{"compound": "Ca₂PdPtH₈", "space_group": "C2/m", "method": "HSE12+SOC", "computed direct band gap [eV]": 2.908}
{"compound": "α-Mg₃Sb₂", "system": "uniaxial strain ε = +1% along [0001]", "experiment": "unstrained Mg3Sb2 (P-3m1): thermal conductivity 2.08 W/(m K) (295 K)", "method": "GGA-PBEsol", "remark": "doubtful", "κ_L along the c axis at 300 K [W/m·K]": 1.854}
{"compound": "LaGa₂AlSb₄", "space_group": "C2/m", "method": "r²SCAN", "theoretical density [g/cm3]": 6.208, "average nearest-neighbor distance [Å]": 2.852, "unit cell dimension a [Å]": 15.72, "unit-cell edge length b [Å]": 4.379, "c-axis length [Å]": 6.835, "conventional unit-cell parameter β [deg]": 115.7}
{"compound": "In2NAs", "space_group": "P-4m2", "system": "-2.4% biaxial strain in the (001) plane", "method": "PBEsol+SOC", "density of electronic states g(E) within roughly 0.2 eV on either side of the Fermi level [states/eV per atom]": 0.223, "mean Fermi velocity ⟨v_F⟩ [10⁵ m/s]": 3.076}
{"compound": "CuHg₂AlTe₄", "space_group": "Cm", "method": "HISS", "volume [Å3/atom]": 30.9}
{"compound": "Al₃P₂As", "space_group": "Imm2", "system": "at 1 GPa", "method": "r²SCAN", "first-shell Al bond distance (max.) [Å]": 2.442, "volumetric strain [%]": -1.129}
{"compound": "SrCaSb", "space_group": "I4/mmm", "method": "r²SCAN", "volume [Å3/atom]": 34.6}
{"compound": "Y5Si2O12", "space_group": "C2/m", "method": "GGA-PBEsol", "density of electronic states g(E) within roughly 0.4 eV on either side of the Fermi level [states/eV per atom]": 0.528}
{"compound": "Ti₂ZnGe₃", "space_group": "Amm2", "system": "(100) in-plane biaxial strain of -2%", "method": "r2SCAN+SOC", "computed band gap [eV]": 0.00}
{"compound": "ZrTiNi", "space_group": "P4/nmm", "method": "r²SCAN", "remark": "without LO-TO splitting", "highest phonon wavenumber at q = 0 (without LO–TO splitting) [cm⁻¹]": 297}
{"compound": "SrMgO₂", "space_group": "P4/nmm", "system": "using the BaMgO₂ cell parameters", "method": "HSE", "average nearest-neighbor distance [Å]": 2.170, "avg. NN distance at the Sr site (14 neighbors) [Å]": 3.103}
{"compound": "Mg₂CdZnO₄", "space_group": "P4̄m2", "system": "(001) in-plane biaxial strain of +1%", "method": "MACE-MPA-0 (machine-learned potential)", "strain-induced change in total energy [meV atom⁻¹]": 0.722, "half-trace of the in-plane stress tensor (compression negative) [GPa]": 0.865}
{"compound": "Nb₂O₅", "space_group": "Pmmn", "method": "r2SCAN+D3(BJ)", "frequency of the lowest Γ-point optical mode (negative values denote imaginary frequencies) [cm⁻¹]": 38.46}
{"compound": "Y₆NiPdAg₄", "space_group": "C2/m", "method": "TM", "computed band gap [eV]": 0.00}
{"compound": "ordered AgZn₀.₅Cd₀.₅", "space_group": "I4̄m2", "method": "MACE-MPA-0 (machine-learned potential)", "c44 [GPa]": 28.16, "polycrystalline Poisson's ratio ν (Hill average)": 0.399}
{"compound": "LuSeCl", "space_group": "F4̄3m", "method": "GGA-PBEsol", "index of refraction at 193 nm": 2.010, "extinction coefficient k at 193 nm": 1.911, "polarization-averaged long-wavelength refractive index": 2.486, "signed birefringence (n_ε − n_ω)": 0.000}